MnSbS3 (space group R-3) / HSE06 / calculated VBM–CBM gap 0.35 eV
Ga2YN3 (space group Immm), on the lattice of Sc2YN3 / HSE06 (remark: doubtful: the step to a band edge, which was taken from another method's bands, may not hold here) / calculated VBM–CBM gap 0.92 eV
NaSbTe2 (space group R-3m) / LDA / calculated VBM–CBM gap 0.64 eV [lab value: NaSbTe2 (alloy, Fm-3m): band gap 0.47 eV]
PbBi2Se4, sheet / PBEsol / calculated VBM–CBM gap 0.82 eV